According to HSE06, MgCuP (F-43m) has a calculated min. direct gap of 1.78 eV and a calculated band-gap energy (incl. SOC) of 1.54 eV.
At the HSE06 level, SrGa4Se7 (Pmn21) shows a calculated min. direct gap of 2.77 eV and a calculated band-gap energy (incl. SOC) of 2.71 eV.
According to HSE06, K2CaEuSb2 (P-4m2) has a calculated min. direct gap of 1.85 eV.
At the GW (G₀W₀@r²SCAN) level, BiScTeO6 (P-31c) shows a calculated min. direct gap of 4.05 eV, a quasiparticle residue at the top of the valence band of 0.78, a spectral weight of the quasiparticle peak at the CBM of 0.81, a calculated band-gap energy (incl. SOC) of 3.75 eV and a calculated spin-orbit-corrected direct band-gap energy of 3.75 eV.
At the HSE06 level, RbPbVCl6 (P312) shows a calculated min. direct gap of 2.52 eV and a calculated band-gap energy (incl. SOC) of 2.47 eV.
According to HSE06, Na2MnPd2O6 (C2/m) has a calculated min. direct gap of 1.13 eV.
According to r²SCAN, SrNdCuSe2S (Cmcm) (remark: 4f levels left out) has a calculated min. direct gap of 1.56 eV.
At the HSE06 level, Cu2GaAsSe4 (I-42m) shows a calculated min. direct gap of 1.09 eV and a calculated band-gap energy (incl. SOC) of 0.48 eV.
According to r²SCAN, LiAsSe2 (Cc) has a calculated min. direct gap of 1.04 eV. In experiments on it, the band gap is 1.06 eV (powder).
According to HSE06, LiVCl3 (C2/m) has a calculated min. direct gap of 4.45 eV.
At the r²SCAN+rVV10 level, RaGdAgS3 (C2/m) shows a calculated min. direct gap of 1.43 eV.
At the HSE06 level, C12H8BrF3N2O3 (P-1) shows a calculated min. direct gap of 3.06 eV and a calculated band-gap energy (incl. SOC) of 3.03 eV.
At the r²SCAN level, CaNd2S2F4 (I4/mmm) (remark: 4f levels left out) shows a calculated min. direct gap of 2.03 eV.
According to HSE06, Sr2YPaP4 (P2/m) has a calculated min. direct gap of 0.83 eV, a calculated band-gap energy (incl. SOC) of 0.77 eV and a calculated spin-orbit-corrected direct band-gap energy of 0.79 eV.
At the r²SCAN+rVV10 level, Sr2AcPaP4 (P2/m) shows a calculated min. direct gap of 0.69 eV and a calculated band-gap energy (incl. SOC) of 0.50 eV.
According to HSE06, TlCeNiF6 (P-31c) has a calculated min. direct gap of 4.42 eV.
At the HSE06 level, BiRuO4 (C2/c) shows a calculated min. direct gap of 1.56 eV.
At the r²SCAN+U level, Fe2(SeO3)3·H2O (P21/c) shows a calculated min. direct gap of 2.64 eV.
According to HSE06, Mg5Al(OH)13·4H2O (P1) has a calculated min. direct gap of 4.96 eV and a calculated band-gap energy (incl. SOC) of 4.96 eV.
According to GW (G₀W₀@r²SCAN), Cs2TlFeF6 (Fm-3m) has a calculated min. direct gap of 5.24 eV, a quasiparticle residue at the top of the valence band of 0.79 and a spectral weight of the quasiparticle peak at the CBM of 0.68.
According to HSE06, NaBiCu2F8 (I422) has a calculated min. direct gap of 4.99 eV and a calculated band-gap energy (incl. SOC) of 4.79 eV.
At the HSE06 level, Sr2InGaSe5 (Cmc21) shows a calculated min. direct gap of 2.09 eV, a calculated band-gap energy (incl. SOC) of 1.91 eV and a calculated spin-orbit-corrected direct band-gap energy of 1.99 eV.
According to HSE06, Ni2Ge3O8 (C2/m) has a calculated min. direct gap of 4.19 eV.
According to HSE06, CaSbCl6 (C2/m) has a calculated min. direct gap of 0.96 eV.